Simulation summary

r²SCAN+rVV10 run on Lu2Mn2Se5 in C2/m finished: magnetic moment per atom = 0.00 Bohr magnetons per atom
DFT-r2SCAN run on Ti2Rh6B in P4/mmm finished: ρ_calc = 9.89 g/cm³, energy above the lowest-energy combination of other phases = 77 meV/atom, cohesive energy per atom = 6.01 eV/atom, N(E_F) = 0.57 per eV per atom
DFT-r2SCAN run on Ca2FeF6 in P-3m1 finished: calculated band gap = 1.05 eV
DFT-r2SCAN run on Cr3Ni in P4/mmm finished: volume = 12.6 Å³/atom
DFT-PBE run on Pr2BeSiB6 in Amm2 finished: ρ_calc = 4.96 g/cm³, N(E_F) = 0.11 per eV per atom
DFT-HSE06 run on TlIn3S5 in C2/m finished: magnetic moment per atom = 0.00 Bohr magnetons per atom
DFT-PBE run on MgWO4 in Imm2 finished: ρ_calc = 2.46 g/cm³, energy above the lowest-energy combination of other phases = 30 meV/atom, cohesive energy per atom = 6.14 eV/atom [lab value: MgWO4 (P2/c): density = 6.89 g/cm³]
spin-polarised G0W0 from r²SCAN run on VSbO4 in I4_1md, start: r²SCAN finished: lowest empty d level relative to the conduction band minimum (G0W0 on top of r²SCAN) = 0.56 eV
DFT-PBE run on BaCeO3 in R-3 finished: volume = 18.9 Å³/atom [lab value: BaCeO3 (Pnma): volume = 16.92 Å³/atom (diffraction)]
DFT-r2SCAN run on CoNiBe2 in Fm-3m finished: ρ_calc = 6.60 g/cm³, cohesive energy per atom = 4.60 eV/atom, N(E_F) = 0.33 per eV per atom
vdW-DF3-opt2 run on Cu2PO4 in I-42m (remark: the magnetic order is undecided) finished: min(E_non-FM) − E_FM = 5 meV per magnetic atom
r²SCAN+rVV10 run on CdInBr3 in Pnma finished: E_form = -0.93 eV/atom
DFT-r2SCAN run on BaPb3 in R-3m finished: magnetic moment per atom = 0.00 Bohr magnetons per atom
r²SCAN+U run on KLaFeO4 in P4/nmm finished: volume = 13.9 Å³/atom
DFT-r2SCAN run on ZrPtSb in Pnma finished: calculated band gap = 0.00 eV
DFT-r2SCAN run on rocksalt RbCl finished: modulus of elasticity in shear = 8 GPa, Young's modulus of elasticity = 21 GPa [lab value: shear modulus = 7.64 GPa (rock salt, 300 K, Hill average of single-crystal elastic constants, ultrasonic pulse), Young's modulus = 21 GPa (cubic, polycrystal, 293 K)]
a study of an altermagnet's splitting in HSE06 (with r²SCAN's k-mesh correction) run on MnH2 in P41212 finished: HSE06 mean altermagnetic band splitting = 0.011 eV
DFT-PBE run on CsFeSiO4 in P6_3 finished: E_form = -2.08 eV/atom
the Bethe-Salpeter equation (on r²SCAN's bands, from HSE06's gap) run on cristobalite-type BPO4, gap: HSE06 finished: first bright exciton energy (based on the HSE06 gap) = 9.04 eV
r²SCAN+rVV10 run on In3CrTe5 in P3m1 finished: E_form = -0.41 eV/atom
HSEsol run on RbScSe2 in R-3m finished: calculated band gap = 2.20 eV
r²SCAN+U run on LiMnPO4 in Cmcm finished: average deinsertion voltage V_av (100% of Li removed) = 3.59 V
DFT-r2SCAN run on ThTi2N4 in P2_12_12_1 finished: magnetic moment per atom = 0.00 Bohr magnetons per atom
DFT-PBE run on LaOs2Ir4B2 in I4/mmm finished: E_form = -0.30 eV/atom
DFT-r2SCAN run on CaMgMnN2 in P2_1/m finished: largest atomic magnetic moment = 3.60 Bohr magnetons, magnetisation μ_0M = 0.00 T, min(E_non-FM) − E_FM = -437 meV per magnetic atom
r²SCAN+U run on KSrFe2O3F3 in Pmma finished: largest atomic magnetic moment = 3.80 Bohr magnetons, magnetisation μ_0M = 0.00 T, min(E_non-FM) − E_FM = -286 meV per magnetic atom
DFT-PBE run on Tl11InI8 in P4 finished: ρ_calc = 6.42 g/cm³, energy above the lowest-energy combination of other phases = 136 meV/atom, cohesive energy per atom = 2.15 eV/atom, N(E_F) = 0.03 per eV per atom
DFT-r2SCAN run on Na2Ir3CdGe4 in C222 finished: E_form = -0.25 eV/atom
r²SCAN+rVV10 run on Ta3C3SeCl in R-3m finished: volume = 15.2 Å³/atom
r²SCAN+rVV10 run on anticotunnite Cs2S finished: volume = 39.0 Å³/atom [lab value: volume = 39.93 Å³/atom (diffraction)]
DFT-HSE06 run on KAg3HfSe4 in P-43m finished: calculated direct gap E_g^dir = 2.84 eV, ρ_calc = 5.13 g/cm³, energy above the lowest-energy combination of other phases = -25 meV/atom
r²SCAN+rVV10 run on Ra2AgFeS4 in P21/m finished: volume = 26.3 Å³/atom